We ran DFT-PBEsol on CuCrTe₂ (space group R-3m) (at 8 GPa) and found that its net magnetic moment μ is 0.53 μ_B/atom.
We ran optB86b-vdW+U+SOC on C₁₀H₂CuF₁₂O₄ (space group P-1) (at 3 GPa) and found that its net magnetic moment μ is 0.03 μ_B/atom.
We ran DFT-PBEsol on Cu₂MnGeS₄ (space group I-42m) (-1% biaxial strain in the (001) plane) and found that its net magnetic moment μ is 0.61 μ_B/atom.
We ran DFT (LDA) on CrPt₃ (space group P6₃/mmc) (spins parallel) and found that its net magnetic moment μ is 0.57 μ_B/atom. Experiment gives CrPt3 (Pm-3m) a net moment of 0.63 μB/atom (from the magnetisation, on an annealed alloy).
We ran PBEsol+SOC on NiPd₄In (space group Cmmm) and found that its net magnetic moment μ is 0.12 μ_B/atom.
We ran DFT-HSE06 on hcp Co (space group P63/mmc) (remark: doubtful: the run may have ended in a false, metastable or unconverged electronic or spin state) and found that its net magnetic moment μ is 1.91 μ_B/atom. As measured, it has a saturation moment per atom of 1.7 μB (bulk).
We ran DFT-r2SCAN on FePd6Ni2 (space group Fmmm) (+1.2% biaxial strain in the (001) plane) and found that its net magnetic moment μ is 0.79 μ_B/atom.
We ran SOGGA on Ti3Cu4 (space group I4/mmm) (+0.75% uniaxial strain along [110]) and found that its net magnetic moment μ is 0.05 μ_B/atom.
When iron monoboride (space group Cmcm) (+1.5% uniaxial strain along [010]) is calculated with DFT-PBEsol, the net magnetic moment μ is 0.59 μ_B/atom. When unstrained FeB (FeB type, Pnma) is measured, the saturation moment per atom is 0.56 μB (bulk magnetic measurements).
We ran DFT-PBEsol on CsFeI₂Br (space group C2/m) (spins up-up-down) and found that its net magnetic moment μ is 0.27 μ_B/atom.
When RbIn₂TiCl₆ (space group R3) is calculated with PBEsol+SOC, the net magnetic moment μ is 0.10 μ_B/atom.
We ran DFT-r2SCAN on CuZnSi2O6 (space group P3m1) and found that its net magnetic moment μ is 0.10 μ_B/atom.
We ran vdW-DF-cx on YCo₂In (space group P6₃/mmc) and found that its net magnetic moment μ is 0.43 μ_B/atom.
When Sc₃CoPt₂ (space group P4/mmm) (+1.5% biaxial strain in the (001) plane, other dimensions held) is calculated with SCAN (remark: doubtful), the net magnetic moment μ is 0.15 μ_B/atom.
We ran WC on CoSnNi₆ (space group P4/mmm) and found that its net magnetic moment μ is 0.49 μ_B/atom.
When MnBO₃ (space group R-3c) is calculated with DFT-HSE06, the net magnetic moment μ is 0.80 μ_B/atom.